Formula	Symmetry	System	expt.	Functional	Remark	Volume [Å³ per atom]
zincblende GaN	F-43m	pressurized to 3 GPa	GaN (P63mc) at ambient pressure: volume 11.52 Å³/atom (diffraction)	optB88-vdW	-	11.7
Pb2BiTaO6	P4/mmm	-	-	MACE-MPA-0 (machine-learned potential)	-	15.6
MAX-phase Ti2GaC	-	-	-	DFT-PBE	-	13.8
MgAl	R-3m	-	-	RPBE	-	19.9
SnSSe	Cm	+1% [010] uniaxial strain	-	PBE+D3(BJ)	-	24.2
Ru2CTe	Pmn21	biaxially strained by +0.8% in the (001) plane	-	DFT-PBE	-	15.7
KSn2SbF2	P-6m2	at 2 GPa	-	DFT-PBEsol	-	22.3
Ge	-	-	volume 22.64 Å³/atom (298 K, diffraction)	DFT (LDA)	-	22.3
TaW2N3	I4/mmm	-	-	DFT-r2SCAN	-	10.8
CuSn3O4	P4mm	pressurized to 6 GPa	-	rev-vdW-DF2	-	14.8
CaSi2	P4332	-	CaSi2 (P-3m1): volume 22.25 Å³/atom (diffraction)	PET-OMat-S (machine-learned potential)	-	21.6
WSSe	P-3m1	+0.75% [11-20] uniaxial strain	-	GFN1-xTB (tight binding)	-	18.0
delta-HfN	-	-	volume 11.53 Å³/atom (diffraction)	DFT (LDA)	-	11.1
orthorhombic PdSn	-	biaxially strained by -0.5% in the (010) plane	unstrained PdSn (Pnma): volume 18.74 Å³/atom (diffraction)	MACE-MPA-0 (machine-learned potential)	-	19.9
rocksalt LiCl	-	biaxially strained by +3% in the (111) plane	unstrained LiCl (Fm-3m): volume 17.00 Å³/atom (diffraction)	DFT-PBEsol	-	16.9
RbGaF4	I-4m2	-	-	DFT-PBE	-	19.2
Na2H2OS	Pm	-	-	SevenNet-l3i5+D3(BJ) (machine-learned potential)	doubtful: it relaxed to a cell whose proportions differ from the given one's by over 8%	13.4
AlB2N3	Cm	-1% [001] uniaxial strain	-	DFT-PBE	-	8.8
P4Te3	R-3m	-	-	DFT (LDA)	-	21.7
rock-salt YSb	Fm-3m	-	volume 29.28 Å³/atom (diffraction)	DFT-r2SCAN	-	30.0
wurtzite LiF	-	-	LiF (Fm-3m): volume 8.17 Å³/atom (diffraction)	PET-OMAD-S (machine-learned potential)	-	10.0
Re3Ir	I4/mmm	biaxially strained by +2% in the (001) plane	-	DFT-PBEsol	-	14.7
CuNi3Al4	P4/mmm	-	-	SevenNet-0 (machine-learned potential)	-	12.4
Ti4AlN3	P63/mmc	-	volume 11.33 Å³/atom (diffraction)	DFT-PBEsol	-	11.1